{"compound": "Ga2AlP2As", "space_group": "I-4m2", "method": "r2SCAN meta-GGA", "calculated smallest direct gap [eV]": 1.831}
{"compound": "wurtzite AlN", "system": "-1.5% uniaxial deformation along [1-100]", "expt.": "unstrained AlN (hexagonal, P63mc): band gap 6.28 eV (0 K)", "method": "r²SCAN+D3(BJ)", "calculated smallest direct gap [eV]": 5.014}
{"compound": "zinc-blende GaAs", "system": "+1.2% uniaxial deformation along [110]", "expt.": "unstrained GaAs (zincblende, F-43m): band gap 1.43 eV", "method": "GW (G0W0 from PBE)", "calculated smallest direct gap [eV]": 1.233}
{"compound": "Pb2CdTe3", "space_group": "P-3m1, trigonal", "method": "WC", "remark": "doubtful: the gap is so narrow that the bands may be crossed or inverted", "calculated smallest direct gap [eV]": 0.738}
{"compound": "AlBNP", "space_group": "R3m, rhombohedral", "system": "applied [1-100]–[0001] shear of +4.5%", "method": "r²SCAN+D3(BJ)", "calculated smallest direct gap [eV]": 2.074}
{"compound": "cubic perovskite CsHgF3", "space_group": "Pm-3m, cubic", "system": "pressure: 10 GPa", "method": "DFT (PBEsol)", "calculated smallest direct gap [eV]": 3.352}
{"compound": "ordered CdS0.5Te0.5", "space_group": "P-4m2, tetragonal", "method": "GW (G0W0 from PBE)", "calculated smallest direct gap [eV]": 1.091}
{"compound": "zinc-blende BP", "system": "-1.2% uniaxial deformation along [111]", "expt.": "BP (F-43m): smallest direct gap 4.25 eV (film, photo- and electroreflectance)", "method": "DFT-LDA", "calculated smallest direct gap [eV]": 3.314}
{"compound": "c-BN", "system": "(001)-plane biaxial strain: -4.5%, cell clamped out of plane", "expt.": "BN (hexagonal (layered), P63/mmc): smallest direct gap 6.42 eV (film, 300 K, photocurrent excitation spectroscopy)", "method": "HSE06@PBE", "calculated smallest direct gap [eV]": 10.82}
{"compound": "cuprite (Cu2O)", "system": "+1.5% uniaxial deformation along [001]", "expt.": "unstrained Cu2O (Pn-3m): band gap 2.1 eV (direct)", "method": "HSE03", "calculated smallest direct gap [eV]": 1.802}
{"compound": "Au2S", "space_group": "Pn-3m, cubic", "method": "WC", "calculated smallest direct gap [eV]": 2.155}
{"compound": "ordered Mg0.5Hg0.5S", "space_group": "P-4m2, tetragonal", "system": "(001)-plane biaxial strain: +2%, cell clamped out of plane", "method": "GW (G0W0 from PBE)", "calculated smallest direct gap [eV]": 1.852}
{"compound": "hexagonal Na3P", "space_group": "P63/mmc", "method": "PBE+D3", "calculated smallest direct gap [eV]": 0.551}
{"compound": "BAl2P2As", "space_group": "P3m1, trigonal", "method": "HSE06 hybrid DFT", "calculated smallest direct gap [eV]": 2.032}
{"compound": "alpha-cristobalite SiO2", "space_group": "P41212", "expt.": "SiO2 (P42/mnm): optical gap 8.75 eV (single crystal, 290 K, optical absorption threshold)", "method": "HSE06@PBE", "calculated smallest direct gap [eV]": 7.407}
{"compound": "antifluorite Li2Se", "space_group": "Fm-3m", "system": "-0.8% uniaxial strain along [001]", "method": "GW (G0W0 from PBE)", "calculated smallest direct gap [eV]": 5.103}
{"compound": "zinc-blende CdTe", "space_group": "F-43m", "system": "+1% biaxial strain in the (001) plane", "expt.": "unstrained CdTe (β, F-43m): band gap 1.44 eV (300 K)", "method": "HSE06@PBE", "calculated smallest direct gap [eV]": 1.384}
{"compound": "GaBPSb", "space_group": "P3m1", "method": "HSE06@PBE", "calculated smallest direct gap [eV]": 1.546}
{"compound": "Rb2HgO2", "space_group": "I4/mmm, tetragonal", "system": "in the unit cell of Cs2HgO2", "method": "PBE0@PBE", "calculated smallest direct gap [eV]": 4.230}
{"compound": "2H-ZnS", "system": "+2.4% uniaxial deformation along [0001]", "expt.": "unstrained ZnS (2H, P63mc): band gap 3.91 eV (2 K, gap at Gamma)", "method": "HSE06@PBE", "calculated smallest direct gap [eV]": 3.305}
{"compound": "monoclinic HfO2", "expt.": "smallest direct gap 5.61 eV (monoclinic, powder, 300 K, diffuse reflectance)", "method": "DFT (PBE)", "calculated smallest direct gap [eV]": 4.073}
{"compound": "rock-salt CaSe", "system": "(001)-plane biaxial strain: -3%, cell clamped out of plane", "expt.": "unstrained CaSe (Fm-3m): smallest direct gap 4.9 eV", "method": "AM05", "calculated smallest direct gap [eV]": 2.673}
{"compound": "ordered In0.75Al0.25As", "space_group": "P-4m2, tetragonal", "method": "DFT (PBEsol)", "remark": "doubtful: the gap is so narrow that the bands may be crossed or inverted", "calculated smallest direct gap [eV]": 0.093}
{"compound": "K2PtC2", "space_group": "P-3m1", "method": "HSE06@PBE", "calculated smallest direct gap [eV]": 1.669}